Task: estimate the HSE06 hybrid DFT result for tetragonal BeCdSn2Bi4 (space group I-4, #82).
Answer: cell volume per atom 34.2 A^3/atom

Q: What does HSE06+D3(BJ) give for Ga4Al4TeSe7 (space group P3m1) (+2% uniaxial strain along [11-20], other dimensions held)?
A: The calculated min. direct gap is 1.767 eV, the strain energy per atom is 3.009 meV per atom and the uniaxial stress σ (positive in tension) is 1.942 GPa.

Task: estimate the optB88-vdW result for monoclinic ordered GaP0.25Sb0.75 (space group Cm, #8) (biaxial ε∥ = -1.6%, (001) plane).
Answer: D(E) averaged from about 0.2 eV below to about 0.2 eV above EF 0.035 states/eV per atom

Task: estimate the HSE06+BSE result for trigonal BeZnSe2 (space group P3m1, #156) (-3% [0001] uniaxial strain).
Answer: refractive index at 589 nm including excitonic effects 2.694

Task: estimate the rSCAN result for HfZr2NbN4 (space group Pmmm).
Answer: D(E) averaged from about 0.2 eV below to about 0.2 eV above EF 0.326 states/eV per atom

Q: What does HISS give for hexagonal ZrNbAlC (space group P-6m2, #187)?
A: The D(E) averaged from about 0.2 eV below to about 0.2 eV above EF is 0.274 states/eV per atom.

Task: estimate the B3PW91 result for tetragonal AgCuMgSnTe4 (space group I-4, #82).
Answer: calculated bandgap energy 1.13 eV

Task: estimate the BEEF-vdW result for trigonal SnTe2 (space group P-3m1, #164) (remark: without LO-TO splitting).
Answer: highest Γ-point phonon frequency 133 1/cm

Task: estimate the r²SCAN+SOC result for hexagonal WTiRh6 (space group P-6m2, #187).
Answer: ΔEf -0.48 eV per atom

Q: What does Stillinger-Weber (force field) give for trigonal Cd2HgSe2Te (space group P3m1, #156)?
A: The B0 is 48 GPa.

Task: estimate the r2SCAN meta-GGA result for trigonal AgTlGeCl6 (space group P312, #149).
Answer: cell volume per atom 29.0 A^3/atom

Task: estimate the RPA@r²SCAN result for cubic Nb6IrPt (space group Pm-3, #200).
Answer: alloy formation enthalpy from the Pm-3n parent compounds Nb3Pt and Nb3Ir 0.320 meV per atom

Q: What does rVV10 give for HfZrSe2Te2 (space group Cm) (remark: without LO-TO splitting)?
A: The highest Γ-point phonon frequency is 214 1/cm.

Task: estimate the BEEF-vdW result for IrAuIn2 (space group Fm-3m).
Answer: ΔEf 0.04 eV per atom

Q: What does OFR2 give for orthorhombic FePt (space group Amm2, #38)?
A: The ΔEf is -0.13 eV per atom.
In the lab, FePt (P4/mmm) shows a formation enthalpy of -45.9 kJ/mol, or -0.238 eV per atom (give or take 0.02).

Q: What does r²SCAN+D3(BJ) give for monoclinic BaBi2S2O4 (space group C2, #5)?
A: The direction-averaged hole mass mh (harmonic mean) is 1.950 m_0.

Q: What does r²SCANh give for monoclinic Pd2P4SO11 (space group P2, #3) (remark: doubtful: the cell and its end members may not have kept one structure)?
A: The alloy formation enthalpy from the Pmna parent compounds PdP2O6 and PdP2S6 is 55.5 meV per atom.

Q: What does r2SCAN meta-GGA give for monoclinic BaNb2O6 (space group C2/m, #12)?
A: The ΔEf is -3.14 eV per atom.

Task: estimate the r2SCAN meta-GGA result for scheelite HfGeO4 (biaxial ε∥ = -1.2%, (001) plane).
Answer: strain energy per atom 4.765 meV per atom and average in-plane stress (σxx + σyy)/2 (tensile > 0) -6.245 GPa

Task: estimate the r2SCAN meta-GGA result for triclinic ordered Sr0.5Ca0.5ClBr (space group P-1, #2).
Answer: static dielectric constant κ 6.4

Q: What does HSE06 hybrid DFT give for hexagonal TiAu2Ga (space group P63/mmc, #194)?
A: The ΔEf is -0.26 eV per atom.

Task: estimate the HSE06 hybrid DFT result for triclinic GeB2ZrS3O3 (space group P1, #1).
Answer: Debye temperature from elastic constants 324.0 K

Q: What does mBJ give for CsNaS (space group P42/mmc)?
A: The average electron effective mass is 0.52 m_0.

Q: What does r²SCAN+D3(BJ) give for monoclinic SnBrI3 (space group P21, #4) (under an applied pressure of 3 GPa) (remark: doubtful)?
A: The calculated bandgap energy is 1.71 eV.